{"formula": "YSi2", "sg": "P6/mmm", "case": "applied [0001]–[1-100] shear of +2.4%", "xc": "DFT (r2SCAN)", "nearest-neighbor distance averaged over all atoms [angstrom]": 2.586, "shortest Y–X distance (X in the first shell) [angstrom]": 3.049, "distance from yttrium to the furthest atom in its first coordination sphere [angstrom]": 3.122}
{"formula": "NiCu2Zn", "sg": "Fm-3m", "xc": "DFT (r2SCAN)", "enthalpy of formation [eV atom⁻¹]": -0.04}
{"formula": "YNiGe2", "sg": "Amm2", "xc": "DFT (PBEsol)", "remark": "without LO-TO splitting", "maximum zone-center phonon frequency (no LO-TO splitting) [cm⁻¹]": 350}
{"formula": "ScAuGe", "sg": "P6_3mc", "xc": "MS-PBEl", "D(E) averaged from about 0.2 eV below to about 0.2 eV above EF [states/eV per atom]": 0.300}
{"formula": "orthorhombic KNbO3", "case": "+2.4% isotropic strain within the (001) plane", "xc": "DFT (r2SCAN)", "frequency of the lowest Γ-point optical mode (negative values denote imaginary frequencies) [cm⁻¹]": -228.7, "mean electronic dielectric constant ε∞": 4.894, "directionally averaged long-wavelength refractive index": 2.212, "measured": "unstrained KNbO3 (Amm2): electronic permittivity = 4.69, refractive index = 2.33 (at 633 nm)"}
{"formula": "NiCu4", "sg": "I4/m", "case": "+2.4% isotropic strain within the (001) plane", "xc": "optPBE-vdW", "D(E) averaged from about 0.2 eV below to about 0.2 eV above EF [states/eV per atom]": 0.445, "elastic strain energy [meV/atom]": 4.532, "mean in-plane stress (negative in compression) [GPa]": 2.425}
{"formula": "Ta3W6NbNi2", "sg": "Immm", "xc": "DFT (r2SCAN)", "crystal density [g/cc]": 16.32, "nearest-neighbor distance averaged over all atoms [angstrom]": 2.689, "unit-cell parameter a [angstrom]": 4.430, "lattice constant b [angstrom]": 8.874, "c [angstrom]": 9.608, "average distance from the Ni site to its 8 nearest neighbors [angstrom]": 2.722}
{"formula": "BeHg3S4", "sg": "I-42m", "xc": "rVV10", "G_VRH [GPa]": 19.82, "VRH-averaged elastic modulus E [GPa]": 53.61, "elastic stiffness constant C11 [GPa]": 77.84, "elastic stiffness constant C12 [GPa]": 52.50, "elastic stiffness constant C13 [GPa]": 52.30}
{"formula": "HfNbMo2", "sg": "Fm-3m", "xc": "DFT (PBEsol)", "ρ(300 K) [μΩ-cm]": 10.6}
{"formula": "ZrAgZnIn", "sg": "P4mm", "xc": "hybrid DFT (HSE06)", "frequency of the lowest Γ-point optical mode (negative values denote imaginary frequencies) [cm⁻¹]": 83.03}
{"formula": "CuInTe2", "sg": "R3m", "xc": "MACE-MPA-0 (machine-learned potential)", "V/N [Å3/atom]": 31.2, "measured": "CuInTe2 (I-42d): volume = 29.33 Å³/atom (diffraction)"}
{"formula": "BaSnS3", "sg": "R-3c", "xc": "DFT (r2SCAN)", "frequency of the lowest Γ-point optical mode (negative values denote imaginary frequencies) [cm⁻¹]": 28.74}
{"formula": "IrRhZnAl", "sg": "F-43m", "xc": "DFT (r2SCAN)", "frequency of the lowest Γ-point optical mode (negative values denote imaginary frequencies) [cm⁻¹]": 180.8}
{"formula": "AgGeSeS2", "sg": "C2/m", "case": "+1.5% biaxial strain in the (001) plane", "xc": "r2SCAN+D3(BJ)", "unit-cell parameter a [angstrom]": 13.31, "lattice constant b [angstrom]": 3.594, "c [angstrom]": 9.765, "crystal density [g/cc]": 4.611, "nearest-neighbor distance averaged over all atoms [angstrom]": 2.309, "shortest Ag–X distance (X in the first shell) [angstrom]": 2.494}
{"formula": "Sr2CaBN3", "sg": "P4/mmm", "xc": "MACE-MPA-0 (machine-learned potential)", "elastic stiffness constant C44 [GPa]": 17.60, "polycrystalline Poisson's ratio ν (Hill average)": 0.331}
{"formula": "NaScTe2", "sg": "P63/mmc", "xc": "DFT (PBEsol)", "V/N [Å3/atom]": 28.5}
{"formula": "Ta2MnVPt4", "sg": "Cmmm", "xc": "hybrid DFT (HSE06)", "V/N [Å3/atom]": 15.3}
{"formula": "Fr6H2BrCl3", "sg": "Cm", "case": "-3% isotropic strain within the (100) plane", "xc": "hybrid DFT (HSE06)", "V/N [Å3/atom]": 42.4}
{"formula": "WMn2Pt", "sg": "P4/mmm", "xc": "DFT (PBEsol)", "D(E) averaged from about 0.4 eV below to about 0.4 eV above EF [states/eV per atom]": 0.880, "spin polarization around the Fermi energy [%]": -23.79, "highest Γ-point phonon frequency of the simulation cell [cm⁻¹]": 271.6, "maximum spin magnetic moment on a single atom [μB]": 1.115}
{"formula": "TiO3", "sg": "P6_322", "case": "fixed IrO3 cell", "xc": "hybrid DFT (HSE06)", "calculated band gap [eV]": 0.00}
{"formula": "ordered AlP0.8Sb0.2", "sg": "R3m", "xc": "PET-OMat-S (machine-learned potential)", "bulk elastic modulus [GPa]": 72}
{"formula": "K3TaO8", "sg": "I-42m", "xc": "DFT (PBEsol)", "crystal density [g/cc]": 3.936, "nearest-neighbor distance averaged over all atoms [angstrom]": 1.840, "unit-cell parameter a [angstrom]": 6.796, "c [angstrom]": 7.788, "mean first-shell distance at the K site [angstrom]": 2.913, "measured": "a = 6.8 Å (powder X-ray diffraction)"}
{"formula": "LaWF6", "sg": "Fm-3m", "case": "fixed ScWF6 cell", "xc": "DFT (PBEsol)", "frequency of the lowest Γ-point optical mode (negative values denote imaginary frequencies) [cm⁻¹]": -193.2}
{"formula": "Li4In3Ga", "sg": "P4/mmm", "xc": "DFT (r2SCAN)", "enthalpy of formation [eV atom⁻¹]": -0.31}